K2Fe2O(C2O4)2Cl2·4H2O (Fdd2): theory against experiment

Volume. Calculations give 12.15 Å³/atom with r2SCAN+U+rVV10. Experiment gives 12.59 Å³/atom (100 K, diffraction).